First-principles data

hexagonal VB2 | r2SCAN meta-GGA | volume 7.8 Å³/atom [measured: volume = 7.93 Å³/atom (295 K, diffraction)]
PtLaGe (space group Pnma), ISPIN = 1 | r2SCAN meta-GGA | volume 21.8 Å³/atom
Pt3Zn (space group P2/m) | r2SCAN meta-GGA | volume 14.8 Å³/atom [measured: Pt3Zn (Pm-3m): volume = 14.75 Å³/atom (diffraction)]
A15 SnTa3 | r2SCAN meta-GGA | volume 18.5 Å³/atom [measured: volume = 18.36 Å³/atom (diffraction)]
CeLa (space group P4/nmm) | DFT (PBE) | volume 31.7 Å³/atom
tetragonal YOCl | r2SCAN meta-GGA | volume 16.9 Å³/atom [measured: volume = 16.75 Å³/atom (diffraction)]
Rh5Ba2B4 (space group C2/m) | r2SCAN meta-GGA | volume 16.6 Å³/atom
Cu2Ba (space group P6/mmm) | DFT (PBE) | volume 25.1 Å³/atom
Os3ScB4 (space group Cmcm) | r2SCAN meta-GGA | volume 10.7 Å³/atom [measured: volume = 10.68 Å³/atom (diffraction)]
TaCeC2 (space group C2/m) | r2SCAN meta-GGA | volume 14.3 Å³/atom
Mg2AgKCl6 (space group Pmc21) | r²SCAN+rVV10 | volume 22.0 Å³/atom
Hf7Ti4N12 (space group R-3m) | r2SCAN meta-GGA | volume 11.5 Å³/atom